1. beta-gallium(II) selenide (P6_3/mmc), +1% equibiaxial strain in (0001): SevenNet-l3i5+D3(BJ) (machine-learned potential) cell volume per atom 24.9 A^3/atom [experiment: unstrained GaSe (P63/mmc): volume 24.13 Å³/atom (diffraction)]